First-principles data

With r²SCAN+U, we obtain for NiRuO3(OH) in Pm a net magnetic moment of 0.00 μB per atom.
With r²SCAN+rVV10, we obtain for mercury manganese fluoride (HgMnF6) in R-3 a formation energy of -2.32 eV per atom.
Calculations on CrPS3 in P63 with GGA-PBE yield a largest atomic moment of 2.53 μB, a magnetisation of 0.00 T and a lead of parallel spins over the best other order of -32 meV per magnetic atom.
With r²SCAN+U+rVV10, we obtain for ZnMn2O4 in I41/amd a computed band gap of 1.44 eV. In experiments on it, the band gap is 1.7 eV (spinel, p-type).
With HSE, we obtain for potassium monofluorocarbonate in Cm a computed band gap of 7.05 eV.
Calculations on rubidium thallium chloride (RbTlCl4) in I41/a with r²SCAN+rVV10 yield a computed least direct gap of 2.85 eV.
Calculations on iron chromium sulfide (Fe3Cr8S16) in P-4m2 with r²SCAN yield a density of 3.72 g/cm³, an energy above competing phases of -1 meV/atom and a cohesive energy of 4.23 eV/atom.
Calculations on calcium manganese chromium oxide (Ca2MnCrO6) in C2/m with r²SCAN+U yield a net magnetic moment of 0.00 μB per atom.
With HSE, we obtain for thiogallate-type cadmium aluminum sulfide a computed band gap of 3.88 eV. When CdAl2S4 (I-4) is measured, the optical gap is 3.94 eV (assuming a direct transition, at 85 K, from optical transmittance and reflectance, on a single crystal).
With r²SCAN, we obtain for cobalt iron oxide (CoFe3O6) in R-3 a formation energy of -1.57 eV per atom.
Calculations on potassium barium copper oxide (KBa3CuO4) in I4mm with HSE yield a computed least direct gap of 3.59 eV.
With GGA-PBE, we obtain for iridium monoboride in P-6m2 a net magnetic moment of 0.00 μB per atom.
Calculations on CuSi4P3 in Pmm2 with r²SCAN yield a volume of 18.5 Å³ per atom.
With r²SCAN+D3, we obtain for MgTeO3·6H2O in R3 a density of 2.52 g/cm³ and an energy above competing phases of -5 meV/atom.
With r²SCAN, we obtain for uranium nickel boride (UNi4B2) in P42/mnm a net magnetic moment of 0.24 μB per atom.
Calculations on Cs7Na5Ce4F24 in P21 with r²SCAN+U (remark: the magnetic order is undecided) yield a net magnetic moment of 0.10 μB per atom.